With HSE06 hybrid DFT, we obtain for rhombohedral SnSb2Te4 [R-3m] (ε = -1.5% along [1-100], all other strain components zero) a calculated bandgap of 0.5 eV.

With GGA-PBEsol, we obtain for rhombohedral BaSrRhGe [R3m] a calculated bandgap of 0.0 eV.

With DFT-LDA, we obtain for Sr2CdP2 [Cmc21] a calculated bandgap of 0.7 eV.

With MS-B86bl, we obtain for monoclinic ordered GeS0.5Te1.5 [Cm] a calculated bandgap of 0.2 eV.

Calculations on tetragonal Sb3O4Br [P4/mmm] with GW (G0W0 from r2SCAN) yield a calculated bandgap of 1.3 eV.

Calculations on rhombohedral MgCdZn3S5 [R3m] ([1-100] axis strained uniaxially by -1%) with r2SCANh yield a calculated bandgap of 2.9 eV.

Calculations on hexagonal Sr3Ca3As4P2 [P-62m] with DFT-LDA (remark: doubtful: the gap is so narrow that the bands may be crossed or inverted) yield a calculated bandgap of 0.0 eV.

Calculations on trigonal Cu2AlSi2 [P-3m1] with HSE06 hybrid DFT yield a calculated bandgap of 0.0 eV.

Calculations on tetragonal MgGa2Te4 [P-42m] with PBEsol+D3(BJ)-ATM yield a calculated bandgap of 0.7 eV.

Calculations on wurtzite GaP [P63mc] with DFT-LDA yield a calculated bandgap of 1.2 eV. In the lab, GaP (wurtzite, P63mc) shows a band gap of 2.13 eV (nanostructure, 4 K).

With optB88-vdW, we obtain for tetragonal MgS [P42/mnm] a calculated bandgap of 3.3 eV.

With HSE12s, we obtain for tetragonal AgCuZnGeTe4 [I-4] (remark: doubtful) a calculated bandgap of 0.5 eV.

With HISS+SOC, we obtain for tetragonal Ag4TiTe4 [I-42m] (biaxially strained by -4.5% in the (110) plane, cell otherwise fixed) a calculated bandgap of 1.5 eV.

Calculations on AuRhO2 [P63/mmc] with HSE12s yield a calculated bandgap of 2.0 eV.

With HSE12, we obtain for CaScCu2Ge2 [P-3m1] a calculated bandgap of 0.0 eV.

With r2SCAN meta-GGA, we obtain for trigonal AgPbIrH6 [P3m1] a calculated bandgap of 1.9 eV.